Computed values

According to PET-MAD-S 1.6 (machine-learned potential), PbSb2O6 (P-31m) (+1% biaxial strain in the (0001) plane) has an energy relative to the unstrained structure of 2.587 meV per atom and a mean biaxial stress (tension positive) of 2.720 GPa.

According to PBEsol, rutile-type IrO2 has a cell parameter a of 4.471 angstrom, a lattice parameter c of 3.154 angstrom, a mass density of 11.81 g/cm3, an average nearest-neighbor distance ⟨dNN⟩ of 1.953 angstrom, a shortest Ir nearest-neighbour distance of 1.953 angstrom and a longest Ir–neighbour distance in the first coordination sphere of 1.987 angstrom. Experimentally, IrO2 (P42/mnm) has a = 4.49, c = 3.14 Å (rutile) and a density of 11.7 g/cm³ (tetragonal, 298 K).

According to WC, the titanium tungsten tantalum carbide TiWTaC (P-6m2) has a mean density of states in a window of roughly ±0.2 eV centred on EF of 0.798 states/eV per atom.

According to PBEsol+D3(BJ), AlSb (F-43m) has an atomic volume of 28.7 Å³/atom. When AlSb (F-43m) is measured, the volume is 28.86 Å³/atom (diffraction).

At the mBJ level, B2AsSb (R3m) (under uniaxial strain of -0.75% in the [0001] direction) shows a directional harmonic mean hole mass ⟨1/mh*⟩⁻¹ of 0.244 m_e.

According to LDA, ordered InP0.75Sb0.25 (I-42m) (remark: doubtful: the gap is so narrow that the bands may be inverted) has a directional harmonic mean hole mass ⟨1/mh*⟩⁻¹ of 0.054 m_e.

According to PBEsol, zinc-blende BeTe (biaxially strained by -1.6% in the (001) plane) has a mass density of 5.249 g/cm3, an average nearest-neighbor distance ⟨dNN⟩ of 2.413 angstrom, a shortest Te nearest-neighbour distance of 2.413 angstrom, a longest Te–neighbour distance in the first coordination sphere of 2.413 angstrom and an ε⊥ (normal to the (001) plane) of 1.267 %. Experimentally, unstrained BeTe (zincblende, F-43m) has a density of 5.09 g/cm³ (calculated density).

At the PBE level, rock-salt SrSe shows an average electron effective mass of 0.40 m_e.

According to PET-OMAD-S (machine-learned potential), body-centered cubic Nb (under uniaxial strain of -3% in the [110] direction) has an energy relative to the unstrained structure of 2.791 meV per atom and a uniaxial stress (tension positive) of -1.743 GPa.

According to PBEsol, chalcopyrite CuGaTe2 (I-42d) has a bulk modulus B of 56 GPa. In experiments on CuGaTe2 (I-42d), the bulk modulus is 44 GPa (chalcopyrite).

At the GLLB-SC level, InGa2AlP4 (P-4m2) shows a calculated direct gap Eg,dir of 2.396 eV.

According to MACE-MPA-0 (machine-learned potential), Ti2CuIn (I4/mmm) has a Voigt–Reuss–Hill shear modulus of 41.89 GPa, a Hill-averaged Young's modulus of 110.8 GPa, a C11 of 127.0 GPa, a C12 of 84.44 GPa, a C13 of 95.23 GPa and a C33 of 140.5 GPa.

According to PBEsol, ordered Cd0.5Mg0.5Te (R3m) has an atomic volume of 33.8 Å³/atom.

According to PBE, NbTaMo intermetallic (I4mm) has an atomic volume of 17.3 Å³/atom.

At the SevenNet-0+D3(BJ) (machine-learned potential) level, halite (NaCl) (biaxially strained by +1.5% in the (001) plane) shows an energy relative to the unstrained structure of 2.004 meV per atom and a mean biaxial stress (tension positive) of 0.949 GPa.

According to optB86b-vdW, YSeH (P-6m2) (under uniaxial strain of +2.4% in the [11-20] direction, other dimensions fixed) has a calculated band gap of 1.45 eV.

At the PET-OMat-S (machine-learned potential) level, ordered AlSb0.25P0.75 (P-43m) shows an atomic volume of 23.0 Å³/atom.

At the PBEsol+SOC level, Os (P63/mmc) (biaxially strained by +1.6% in the (0001) plane) shows a mean density of states in a window of roughly ±0.2 eV centred on EF of 0.619 states/eV per atom and a mean Fermi velocity ⟨vF⟩ of 7.338 10⁵ m/s.

At the r2SCAN level, B2 YZn (Pm-3m) (remark: without LO-TO splitting) shows a highest-frequency Γ mode without LO–TO splitting of 148 1/cm.

At the PBE+D3(BJ) level, hcp Sn (P63/mmc) (remark: doubtful) shows a mean Fermi velocity ⟨vF⟩ of 12.47 10⁵ m/s.

According to PET-OMAD-S (machine-learned potential), W4Nb intermetallic (R-3m) has a bulk modulus B of 265 GPa.

At the PET-OMat-S (machine-learned potential) level, Nb2ZrC (P63/mmc) (remark: without LO-TO splitting) shows a highest-frequency Γ mode without LO–TO splitting of 587 1/cm.

According to EAM (force field), hcp Ag (P63/mmc) (+1% uniaxial strain along [1-100]) has a lowest Γ-point phonon frequency excluding acoustic modes (imaginary reported as negative) of 77.29 1/cm.

At the PBEsol level, CoRhAl3 intermetallic (P3m1) shows a lowest Γ-point phonon frequency excluding acoustic modes (imaginary reported as negative) of 183.9 1/cm, a 300 K lattice-scattering resistivity in the basal plane of 18.00 μΩ·cm, a ρph(300 K) along c of 22.64 μΩ·cm, an electron-phonon interaction constant lambda of 0.493 and an electron mean free path at 300 K of 5.483 nm.

At the PBEsol level, WZ InAs shows a bulk modulus B of 55 GPa. As measured, InAs (F-43m) has a bulk modulus of 61 GPa.

According to WC+SOC, ZrPtGe (F-43m) has a calculated direct gap Eg,dir of 1.777 eV.

According to PBEsol, Hf2N2S (P-3m1) (at p = 3 GPa) has a cell parameter a of 3.537 angstrom, a lattice parameter c of 6.301 angstrom, a mass density of 10.14 g/cm3, an average nearest-neighbor distance ⟨dNN⟩ of 2.223 angstrom, a shortest S nearest-neighbour distance of 2.760 angstrom and a longest S–neighbour distance in the first coordination sphere of 3.074 angstrom.

At the PBEsol level, the beryllium mercury sulfide BeHgS2 (R3m) (under uniaxial strain of +2.4% in the [0001] direction) shows a cell parameter a of 3.693 angstrom, a lattice parameter c of 19.64 angstrom, a mass density of 5.879 g/cm3, an average nearest-neighbor distance ⟨dNN⟩ of 2.204 angstrom, a shortest Be nearest-neighbour distance of 2.059 angstrom and a longest Be–neighbour distance in the first coordination sphere of 2.229 angstrom.

At the PBEsol level, marcasite-type RuTe2 (Pnnm) shows a calculated direct gap Eg,dir of 1.032 eV.

At the PBEsol level, NbTiMo2 intermetallic (Cmmm) shows a lowest Γ-point phonon frequency excluding acoustic modes (imaginary reported as negative) of 93.86 1/cm, an electron-phonon interaction constant lambda of 0.649 and an electron mean free path at 300 K of 4.948 nm.

At the Stillinger-Weber (force field) level, hawleyite (CdS) (biaxially strained by -2.25% in the (111) plane, cell otherwise fixed) shows an energy relative to the unstrained structure of 12.47 meV per atom and a mean biaxial stress (tension positive) of -3.727 GPa.

According to PBEsol, FeB-type LaSi (Pnma) has a bulk modulus B of 74 GPa.